SevenNet-0 (machine-learned potential) predicts that TiO2 (No. 152) has a volume of 19.2 Å³/atom. Measurements on TiO2 (P42/mnm) find a volume of 10.40 Å³/atom (diffraction).
DFT (PBEsol) gives Na3Hg (No. 225) a volume of 27.3 Å³/atom.
PBE+D3(BJ) predicts that Ga2AsN (No. 115) has a volume of 17.0 Å³/atom.
PBE+U predicts that ordered Sr0.5Ca0.5ZrO3 (No. 65) has a volume of 13.8 Å³/atom.